Calculated properties

Formula	Symmetry	Case	Functional	Remark	Total magnetic moment per atom [μB per atom]	measured
Ag2Co2NiRh	P1, #1	-	DFT-HSE06	-	0.98	-
AgCuF3 (001) surface	Pnma, #62	thickness t = 11.0 Å	DFT-HSE06	doubtful	0.20	-
AlAu4Ti3 (100) surface	I4/mmm, #139	thickness t = 4.4 Å	DFT-r2SCAN	-	0.44	-
CoPd2Al3	P4/mmm	(110) surface, 6.2 Å film	DFT-HSE06	-	0.24	-
CoCu4	-	(0001)-oriented film, ≈10-Å-thick layer, film plane {111} in the underlying cubic frame, outermost Cu exchanged for Ag	LDA (VWN)	-	0.30	-
inverse Heusler CoFe2Si (110) surface	-	thickness t = 3.9 Å	optB88-vdW	-	1.45	-
InMnI3	C2/m	-	DFT-PBEsol	not the ground state	1.00	-
Co4Cu	-	(110) film, about 12 Å thick ({210} on the underlying cubic axes), with Ni for the outermost Co	DFT-r2SCAN	-	1.34	-
CoNi3Pd4	P3m1, #156	-	DFT-HSE06	-	0.77	-
FePt5 (10-10) surface	P-62m, #189	thickness t = 4.1 Å	DFT-PBEsol	-	0.93	-
FeTa2V (110) surface	P4/mmm, #123	thickness t = 4.3 Å	DFT-HSE06	-	0.75	-
Mn3Co	Fm-3m	-	r2SCAN+rVV10	-	3.08	-
AlCu2Ni12Pt	I4/mmm, #139	-	DFT-PBEsol	-	0.30	-
Ni4Pt5	-	(001)-oriented film, ≈8-Å-thick layer, film plane {210} in the underlying cubic frame, outermost Ni exchanged for Au	MVS	-	0.40	-
TiAu	-	(100) film, about 14 Å thick, with Ag for the outermost Au	DFT-r2SCAN	-	0.65	-
BaMnP2Ru	I-4m2, #119	-	DFT-r2SCAN	-	0.41	-
La2Ni7	R-3m, #166	-	r2SCAN+rVV10	-	0.15	La2Ni7 (P63/mmc): saturation moment per atom = 0.06778 μB (polycrystal, in a saturating field, 5 K, magnetisation to 9 T)
AlO6RuSr	P312, #149	-	DFT (LDA)	-	0.05	-
monoclinic dysprosium niobate	-	-	MS0	-	0.83	-
Rb2CrCl4 (rubidium tetrachlorochromate(II))	I4/mmm, #139	(100) facet, thickness t = 12.4 Å	TM	-	0.57	-
matlockite-type cerium oxychloride (100) surface	-	thickness t = 4.0 Å	MS0	-	0.33	-
RuCo2Al3	P4/mmm	(110) surface, 4.1 Å film	DFT-HSE06	doubtful	0.56	-
CoFeRh2 (100) surface	I-4m2, #119	thickness t = 3.6 Å	DFT-PBEsol	-	1.61	-
Ag2Au6Cu2Mn	C2/m, #12	-	DFT (LDA)	-	0.37	-